Simulation summary

Within DFT (PBEsol), Al₃P₂As [P3m1] (at a pressure of 4 GPa) (remark: without LO-TO splitting) is found to have a highest Γ-point phonon frequency of 457 cm-1.

PtNiSi [P4/nmm] was studied in PET-OMat-S (machine-learned potential), where its Voigt–Reuss–Hill shear modulus equals 62.40 GPa, its VRH-averaged elastic modulus E equals 170.3 GPa, its C11 equals 259.6 GPa, its C12 equals 182.1 GPa, its C13 equals 163.6 GPa and its C33 equals 358.4 GPa.

Within SevenNet-l3i5 (machine-learned potential), TiCo₆Pt₅ [Cmmm] is found to have a wavenumber of the lowest-lying optical phonon at the Brillouin zone centre (negative if imaginary) of 56.14 cm-1.

Within DFT (PBEsol), Ca₃RhO₆ [Fm-3m] is found to have a R(589 nm) of 9.891 %, a real refractive index (589 nm) of 1.206, an extinction coefficient at 589 nm of 0.698, a real refractive index (193 nm) of 1.966 and an extinction coefficient at 193 nm of 1.360.

Within r2SCAN meta-GGA, CuAgCdSiSe2Te2 [P1] is found to have an electron effective mass m* of 0.10 m_0.

C6H5NO3 [P21/m] (at 4 GPa) was studied in HSE06+D3, where its theoretical VBM–CBM gap equals 3.49 eV.

BiAsSe₃ [P2₁/m] was studied in PBEsol+D3(BJ), where its electron effective mass m* equals 0.15 m_0.

Within G0W0+BSE, Li₂CaPH [Cmcm] is found to have a refractive index at λ = 589 nm from the Bethe–Salpeter equation of 2.776.

Within LAK, RuCu2 [P-3m1] is found to have a mean density of states in a window of roughly ±0.2 eV centred on E_F of 0.788 states/eV per atom and a ⟨v_F⟩ of 4.417 10⁵ m/s.

CsTiI₃ [P6₃/mmc] was studied in HSE12, where its net magnetic moment μ equals 0.40 μB/atom.

Within DFT-LDA, ZnSe [P42/mnm] (+1.5% biaxial strain in the (100) plane, other dimensions held) is found to have a harmonic mean of the directional hole effective masses of 0.344 m_0. Measurements on unstrained ZnSe (F-43m) find a hole mass of 0.6 m_e (density-of-states).

Within optPBE-vdW, Nb2WAl [P4/mmm] is found to have a volume per atom of 17.1 Å³/atom.

Within MACE-MPA-0 (machine-learned potential), C40 VSi₂ [P6₄22] is found to have a C44 of 131.9 GPa, a ν_H of 0.229, a polycrystalline P-wave velocity of 9.492 km/s, a polycrystalline transverse sound velocity of 5.629 km/s and a Debye temperature derived from elastic moduli of 797.1 K. In experiments on VSi2 (P6422), the C44 is 135.7 GPa (experimental value quoted from Chu et al. 1996), the Poisson's ratio is 0.158 (single crystal, Hill average of measured single-crystal elastic constants), the longitudinal speed of sound is 8.757 km/s (ultrasonic), the transverse speed of sound is 5.535 km/s (ultrasonic) and the Debye temperature is 560 K (calorimetric).

CuZrP₂ [P4/nmm] (at a pressure of 1.5 GPa) was studied in MN12-SX, where its theoretical VBM–CBM gap equals 0.00 eV.

Ca₂MgHgAs₄ [I-4m2] was studied in r2SCAN meta-GGA, where its mean density of states in a window of roughly ±0.2 eV centred on E_F equals 0.145 states/eV per atom.

rock-salt GaTe (at a pressure of 2 GPa) was studied in r2SCAN meta-GGA, where its mean density of states in a window of roughly ±0.2 eV centred on E_F equals 0.373 states/eV per atom and its ⟨v_F⟩ equals 11.98 10⁵ m/s.

Within r2SCAN meta-GGA, Ir₃Co [I4/mmm] (-2% axial strain in the [001] direction) (remark: doubtful) is found to have a volume per atom of 13.5 Å³/atom.

MnFeCoNi [Pmm2] (lattice parameters set to MnFePtNi values) was studied in MS2, where its net magnetic moment μ equals 0.32 μB/atom. Experimentally, unstrained MnFeCoNi (fcc, Fm-3m) has a saturation moment per atom of 0.19 μB (as-cast, not at 0 K).

La4AlSiNO8 [P21/c] was studied in DFT (PBEsol) (remark: doubtful), where its harmonic mean of the directional hole effective masses equals 3.074 m_0.

Within r2SCAN meta-GGA, CuAl3P2Te2 [P-4m2] is found to have a theoretical minimum direct energy gap of 0.867 eV.

Within PET-MAD-S 1.6+D3(BJ) (machine-learned potential), CaF₂ [Pnma] is found to have a volume per atom of 12.1 Å³/atom. Measurements on CaF2 (Fm-3m) find a volume of 13.59 Å³/atom (diffraction).

Within PET-OMAD-S (machine-learned potential), Sc₅HfN₆ [C2/m] is found to have an E_form of -2.14 eV per atom.

BaGdGe₂ [Cmcm] was studied in HSE12s, where its mean density of states in a window of roughly ±0.2 eV centred on E_F equals 0.412 states/eV per atom, its spin polarization P close to the Fermi level equals 36.73 % and its maximum site-projected spin moment equals 7.212 μB.

Within DFT (PBEsol), Tl₂SCl₄Br₂ [I4/mmm] is found to have a C33 of 30.09 GPa, a C44 of 12.05 GPa, a ν_H of 0.291, a polycrystalline P-wave velocity of 2.518 km/s, a polycrystalline transverse sound velocity of 1.367 km/s and a Debye temperature derived from elastic moduli of 153.3 K.